PbCl2-type barium chloride by PBE -> lattice constant a 7.965 Å, lattice constant b 4.810 Å, lattice constant c 9.535 Å [experiment: a = 7.878, b = 4.731, c = 9.415 Å (diffraction, on the paper's own axes)]
Te (P3121), (0001) surface, 11.9 Å film by r2SCAN -> mean distance to the nearest neighbour 3.068 Å, distance between the film's outermost nuclei 9.208 Å, shortest distance between two atoms 3.063 Å
In4NP2As(11-20) slab (R3m), 8.1 Å thin film by PBEsol -> surface energy 0.47 J/m2
scandium aluminum gallium nitride Sc3AlGa2N6 (C2/m) by PET-OMAD-S (machine-learned potential) -> shear modulus (Hill average) 117.0 GPa, Young's modulus (Hill average) 299.4 GPa, highest zone-centre vibration of the computed cell 649.1 cm⁻¹, energy of mixing from ScGaN2 and ScAlN2 in the R-3m structure 2.692 meV/atom, Poisson's ratio (Hill average) 0.279, longitudinal speed of sound in a polycrystal 8.503 km/s
HfZrSn4S8Se4 (P1) by r2SCAN -> theoretical widest gap near the Fermi level 0.917 eV, theoretical gap between filled and empty levels 0.917 eV
CoAgCu2Al6 (P3m1), neutral Al vacancy (next to 1 Ag, 6 Al, 1 Co and 3 Cu), 30-atom cell, from the pure elements by PBEsol (remark: doubtful) -> formation energy 1.54 eV
NbWS4, neutral S vacancy (next to 2 Nb and 1 W) in a sheet, 36-atom cell by PBE (remark: doubtful) -> work function 5.74 eV
gold chromium sulfide AuCrS2 (R-3m), (11-20) face, 7.1 Å thin film by HSE06 -> ionization potential 6.03 eV
platinum nickel telluride Pt2NiTe3, (100) surface slab, approximately 8 Å thick, indexed in the ordered unit cell, with Se on the outermost Te sites by PBEsol -> density of states within about 0.2 eV of the Fermi level 0.449 states/eV per atom
Al4PAs2Sb (P-42m) by r2SCAN -> electron effective mass 0.22 m_e
zircon-type lutetium orthovanadate(110) slab (I4_1/amd), 7.5 Å thin film by r2SCAN -> electron affinity 4.86 eV
MoVS4, sheet by PBE -> density of states within about 0.4 eV of the Fermi level 0.489 states/eV per atom
vanadium platinum nickel silicide V2Pt5NiSi8 (Pm) by revTPSS -> theoretical band gap 0.00 eV
W2B (I4/mcm) by PBE -> formation energy -0.27 eV/atom [experiment: formation enthalpy -87 kJ/mol, or -0.301 eV/atom (single crystal)]
HfZrN2S (Cm) by r2SCAN -> volume 14.1 Å³/atom
Bi4P4TeS5 (P2/m) by AM05 -> density of states within about 0.4 eV of the Fermi level 0.348 states/eV per atom
indium gallium phosphide In3Ga2P5 (I-4m2) by PET-OMAD-S (machine-learned potential) -> bulk modulus 70 GPa
magnesium cadmium tin oxide MgCdSn2O6 (R3) by HSE06+D3(BJ) -> theoretical widest gap near the Fermi level 3.372 eV, theoretical gap between filled and empty levels 3.372 eV
rhombohedral chromium(III) chloride by rev-vdW-DF2 -> theoretical band gap 1.61 eV [experiment: optical gap 1.76 eV (single crystal, low-temperature absorbance)]
breithauptite (nickel antimonide) (P6_3/mmc), (10-10) face, 13.7 Å thin film by PBE -> surface energy 0.78 J/m2
Pb3Sn2S4Se (Cm), neutral Sn antisite on the Pb site (site 3 of 3), 30-atom supercell, referenced to the pure elements by PET-MAD-S 1.6 (machine-learned potential) -> formation energy 0.52 eV
Ni3Ga2Sn2 intermetallic (C2/m), (001) face, 14.7 Å thin film by LDA -> theoretical band gap 0.00 eV
rhombohedral antimony selenide, two-dimensional structure, 3 monolayers by r2SCAN+rVV10 -> electron affinity 4.91 eV [experiment: Sb2Se3 (Pnma): electron affinity 4.15 eV]
WSSe (Cm), two-dimensional structure, 1 ML by HSE06@PBE -> electron affinity 3.29 eV
Pb4SnSeTe4 (Imm2) by HSE06 -> theoretical band gap 0.80 eV
nickel, Ru on a lattice site, 1 in every 27 substituted by SCAN -> density of states within about 0.4 eV of the Fermi level 1.082 states/eV per atom, spin polarisation near the Fermi level -68.20 %, largest spin moment on one atom 1.438 μB
GaAl2As2P(010) slab (Cm), 4.0 Å thin film by AM05 -> ionization potential 5.57 eV
NbMo5 intermetallic (P2/m) by PBE (remark: without LO-TO splitting) -> highest zone-center phonon 258 cm-1
LaTiSi2 (Pmn21), (100) surface, 9.3 Å film by PET-OMat-S (machine-learned potential) -> surface energy 1.00 J/m2
yttrium scandium indium nitride Y2Sc2InN5 (C2/m), (100) face, 19.2 Å thin film by PET-OMat-S (machine-learned potential) -> surface energy 2.42 J/m2
molybdenum disulfide, Sb atom occupying a S lattice site in a sheet, Sb doping level: 4.17% by PBEsol -> net spin moment of the cell 0.999 μB, largest spin moment on one atom 0.109 μB
bismuth ruthenium oxide BiRuO3 (R3c), neutral vacancy on the Ru sublattice, 30-atom supercell, referenced to the pure elements by PET-OMAD-S (machine-learned potential) -> formation energy -0.70 eV